Computed values

crystal; space group; system; functional; remark; result; measured
LaFeSi; P4/nmm; -; vdW-DF-cx; -; frequency of the lowest Γ-point optical mode (negative values denote imaginary frequencies) 93.57 cm⁻¹; -
cubic ZnSe; -; +2% biaxial strain in the (111) plane, other dimensions held; PBE; without LO-TO splitting; highest Γ-point phonon frequency 186 cm⁻¹; unstrained ZnSe (zinc blende, F-43m): highest zone-centre phonon 205 cm⁻¹ (powder, 300 K, Raman scattering)